orthorhombic Be2ZnO3 (Cmcm) / r2SCANh / calculated smallest valence-to-conduction band separation at the same k-point: 5.28 eV / density ρ: 3.99 g/cm3 / energy above the convex hull of competing phases: 153 meV per atom
orthorhombic IrSiP (Pmn2_1) / r²SCAN / first-step O2 uptake by mass: 2.1 %
Nb2CAs MAX phase (P6_3/mmc) / PBE / atomic volume: 14.4 A^3/atom
NaH (P63/mmc) / r²SCAN / atomic volume: 16.3 A^3/atom; vs experiment: NaH (Fm-3m): volume = 14.53 Å³/atom (diffraction)